First-principles data

formula; symmetry; system; experiment; functional; remark; result
wurtzite copper(I) hydride; -; -1% biaxial strain in the (10-10) plane; unstrained CuH (P63mc): volume 8.36 Å³/atom (diffraction); GGA-PBEsol; -; volume 7.7 Å³ per atom
HfZr6TiN8; P2/m; -; -; r²SCAN; -; density of states within about 0.4 eV of the Fermi level 0.330 states/eV per atom
rhombohedral germanium(II) sulfide (GeS); R3m; -; GeS (alpha-SnS type, Pnma): bulk modulus 40.7 GPa; GGA-PBE; -; bulk modulus 39 GPa
orthorhombic Al1 Bi1 Ga1 P1; Pmm2; -; -; GGA-PBE; doubtful; Poisson's ratio (Hill average) 0.264
rutile magnesium difluoride; P4₂/mnm; -3.6% biaxial strain in the (001) plane, other dimensions held; -; GGA-PBEsol; doubtful; energy relative to the unstrained cell 21.78 meV/atom
Fe2PBr; R3m; -; -; GGA-PBE; -; volume 18.4 Å³ per atom
Rb2Y2S3O; Pm; -; -; GGA-PBE; doubtful: it includes the strain energy of another functional's geometry; formation energy -2.04 eV per atom
orthorhombic Ba1 Hf1 O6 Sr1 Ti1; Pmm2; -; -; r²SCAN; -; volume 13.4 Å³ per atom